Simulation summary

| Formula | Symmetry | lab value | Method | Remark | Result |
|---|---|---|---|---|---|
| O₅SbV | P2₁2₁2₁ | - | r2SCAN+U+rVV10 | - | volume 15.0 Å³ per atom |
| GaRhSe₃ | Pnma | - | DFT (r2SCAN) | - | bulk modulus 37 GPa |
| O₅Y₂Zr | Pnma | - | DFT (r2SCAN) | - | shear modulus 104 GPa; Young's modulus 263 GPa |
| GaSbZr₄ | P-6m2 | - | DFT (r2SCAN) | - | volume 20.9 Å³ per atom |
| GeS₂Se₂Sr₂ | Ama2 | - | hybrid DFT (HSE06) | - | calculated band gap 3.19 eV |
| MgO₂V | Fd-3m | - | hybrid DFT (HSE06) | - | formation energy -2.64 eV per atom |
| Si₃W₅ | P4/nmm | - | DFT-LDA | - | shear modulus 175 GPa; Young's modulus 435 GPa |
| (3-2-12) Ba₇KSb₃Te₃ surface | R3 | - | r2SCAN+rVV10 | may be polar | surface energy 0.61 J/m² |
| (110) Pd₂Zr surface | I4/mmm | - | DFT (r2SCAN) | - | surface energy 1.51 J/m² |
| BaBiLi₇ | P3m1 | - | DFT (PBEsol) | - | formation energy -0.18 eV per atom |
| (103) Mn₂RuV₅ surface | P4/mmm | - | DFT (r2SCAN) | - | surface energy 2.87 J/m² |
| AlSiTa | Fdd2 | - | r2SCAN+rVV10 | - | shear modulus 106 GPa; Young's modulus 263 GPa |
| (0001) Al₂B₂BaO₇ surface | R32 | - | DFT (r2SCAN) | - | ionization potential 3.96 eV |
| B₃F₃S₃ | P6₃/m | - | optB86b-vdW | - | density 1.72 g/cm³ |
| MnMoO4 | Cmcm | MnMoO4 (C2/m): volume 14.23 Å³/atom (diffraction) | r2SCAN+U | - | volume 14.1 Å³ per atom |
| As₂BaCoIr | P4/nmm | - | DFT (r2SCAN) | - | density 8.66 g/cm³; energy above competing phases 19 meV/atom; cohesive energy 4.62 eV/atom; states at Fermi level 0.53 per eV per atom |
| CaLaPd2Sb | Imm2 | - | DFT (r2SCAN) | - | shear modulus 26 GPa; Young's modulus 70 GPa |
| LiMgZnGaTe4 | I-4 | - | HSE06+D3 | - | volume 28.7 Å³ per atom |
| Ba2ScInTe5 | Cmc21 | - | r2SCAN+rVV10 | - | formation energy -1.48 eV per atom |
| Ge₄Pd₆Sm | P-6m2 | - | DFT (r2SCAN) | - | density 9.90 g/cm³; energy above competing phases 0 meV/atom; states at Fermi level 0.44 per eV per atom |
| Nb₅Si₃ | I4/mcm | volume 16.03 Å³/atom (diffraction) | DFT (r2SCAN) | - | volume 16.0 Å³ per atom |
| Cu₃Se₂ | Imma | - | DFT (r2SCAN) | - | bulk modulus 80 GPa |
| (110) GeI₈In₂ surface | C2/m | - | the study of adsorption in HSE06+D4 (starting from r2SCAN+rVV10's structures) | - | adsorption energy of CO by HSE06+D4 -0.13 eV |
| CCr₂GaGe | P-6m2 | - | DFT-LDA | - | density 7.22 g/cm³; energy above competing phases 13 meV/atom; states at Fermi level 0.47 per eV per atom |